{"formula": "ordered W0.5Mo0.5Se2", "sg": "P-6m2", "xc": "hybrid DFT (HSE06)", "calculated band gap [eV]": 1.5, "experiment": "W0.5Mo0.5Se2 (monolayer, P63/mmc): optical gap = 1.65 eV (monolayer, 12 K, photoluminescence)"}